Crystal, Symmetry, Case, Theory, Remark, Result, measured
CuInHf2O6, R3, -, DFT-LDA, -, electron effective mass 0.47 m_e, -
AgCu₃V₆, #38, -1% isotropic strain within the (100) plane, r²SCAN, -, volume 13.0 Å³/atom, -
hexagonal uranium disilicide, -, +1% isotropic strain within the (101̄0) plane, GGA-PBEsol, -, lattice constant c 3.793 Å; density 9.302 g/cm³; mean distance to the nearest neighbour 2.521 Å; shortest distance from U to its first shell of neighbours 2.964 Å; longest distance from U to its first shell of neighbours 3.000 Å; strain normal to the (10-10) plane -1.008 %, "unstrained USi2 (β, hexagonal, P6/mmm): a = 4.028, c = 3.852 Å (X-ray diffraction), density = 9.25 g/cm³ (X-ray)"
dicalcium aluminate, #71, -, evGW0@r²SCAN, -, theoretical band gap 4.91 eV, -
Ga₂Mg₂S₅, #164, -1% isotropic strain within the (0001) plane, HSE06+D3, -, volume 19.7 Å³/atom, -
Ti2P2O9, P21/c, -1.6% uniaxial strain along [010], GGA-PBEsol, doubtful, electron effective mass 4.75 m_e, -
ZnAu₂Nb, #225, -, LAK, -, theoretical band gap 0.00 eV, -
PdNiSrSi, #187, -, SCAN, doubtful: it includes the strain energy of another functional's geometry, energy relative to the R3m structure 0.17 meV/atom, -
NbMoHf, #107, -, HSE, -, density of states within about 0.2 eV of the Fermi level 0.929 states/eV per atom; mean Fermi velocity 4.742 10⁵ m/s, -
Cu₂Au₃, #164, uniaxial strain ε = +3.6% along [112̄0], r²SCAN, -, "density of states within about 0.2 eV of the Fermi level 0.284 states/eV per atom; uniaxial stress, positive in tension -0.002 GPa", -
Cu₃Au₂, #43, -, PET-OMAD-S (machine-learned potential), without LO-TO splitting, highest zone-center phonon 218 cm-1, -
cobalt oxyfluoride, #92, up-up-down-down spin configuration, mTASK, -, theoretical band gap 0.44 eV, -
RhAuO₂, #194, -, GGA-PBEsol, -, shear modulus (Hill average) 46.94 GPa; Young's modulus (Hill average) 129.9 GPa; elastic constant C11 241.5 GPa; elastic constant C12 124.7 GPa; elastic constant C13 161.1 GPa, -
AuNa₂K₃O₂Te, #115, +2% isotropic strain within the (001) plane, HSE, -, lattice constant a 5.238 Å; lattice constant c 9.135 Å; density 3.445 g/cm³; mean distance to the nearest neighbour 2.501 Å; shortest distance from O to its first shell of neighbours 1.993 Å; longest distance from O to its first shell of neighbours 1.993 Å, -
V₂NbSe₄Te₂, #156, FM state, MS-B86bl, -, density of states within about 0.2 eV of the Fermi level 0.455 states/eV per atom; spin polarisation near the Fermi level 12.69 %; largest spin moment on one atom 1.166 μB, -
Ba2SiO2S2, P21/m, -, GW (G₀W₀@r²SCAN), -, theoretical band gap 5.16 eV, -
Hf3ZrSe8, R-3m, -, r²SCAN, -, onset of strong absorption (10 per μm) 1.830 eV; reflectance at 589 nm 45.41 %; refractive index at 589 nm 4.677; extinction coefficient at 589 nm 1.429; refractive index at 193 nm 2.127; extinction coefficient at 193 nm 1.751, -
HfZr2Se6, P-3m1, -, r²SCAN, -, density of states within about 0.2 eV of the Fermi level 0.269 states/eV per atom, -
YInCu2Te4, P2/m, -, M08-HX, -, theoretical band gap 2.80 eV, -
Pd₃RuGeSi₃, #146, -, MACE-MPA-0 (machine-learned potential), -, elastic constant C44 44.34 GPa; Poisson's ratio (Hill average) 0.294; longitudinal speed of sound in a polycrystal 4.446 km/s; transverse speed of sound in a polycrystal 2.400 km/s; elastic Debye temperature 330.6 K, -
Co2O, Pnnm, on the lattice of Co2N, GGA-PBEsol, -, magnetic moment 1.30 μB/atom, -
Co₂Ta, #227, "(001) biaxial strain, ε_∥ = +1.5%, ε_⊥ = 0", r²SCAN, doubtful, "energy relative to the unstrained cell 8.919 meV/atom; mean in-plane stress, positive in tension 7.115 GPa", -
Mg₃Rh₂, #164, -, MACE-MPA-0 (machine-learned potential), -, volume 18.4 Å³/atom, -
Ti7Mo, P4/mmm, -, PET-OMAD-S (machine-learned potential), -, bulk modulus 107 GPa, -
beta-tungsten monoboride, #63, +2.4% isotropic strain within the (001) plane, HSE, -, theoretical band gap 0.00 eV, "unstrained WB (Cmcm): band gap = 0 eV (a metal, no gap)"
Pt₂HfNbS₈, #12, -, HSE, doubtful: it includes the strain energy of another functional's geometry, formation energy -0.91 eV/atom, -
Au₄Cu₅Sc, #12, -, SevenNet-0 (machine-learned potential), without LO-TO splitting, highest zone-center phonon 203 cm-1, -
Ti₂Hg₃Rb₂S₈, #2, -, GGA-PBEsol, -, transverse speed of sound in a polycrystal 1.117 km/s; elastic Debye temperature 125.7 K, -
AIS, #156, using the AgInSe₂ cell parameters, DFT-LDA, without LO-TO splitting, highest zone-center phonon 288 cm-1, -
RhNb₂Ta₃, #123, -1.5% isotropic strain within the (001) plane, GGA-PBEsol, -, "density of states within about 0.2 eV of the Fermi level 0.824 states/eV per atom; energy relative to the unstrained cell 8.081 meV/atom; mean in-plane stress, positive in tension -4.903 GPa", -
Hf3C2Sb, P63/mmc, +0.75% biaxial strain in the (0001) plane, BEEF-vdW, -, theoretical band gap 0.00 eV, -
Zn₄AuHf, #191, "ε = -2.4% along [0001], all other strain components zero", HSE, -, theoretical band gap 0.00 eV, -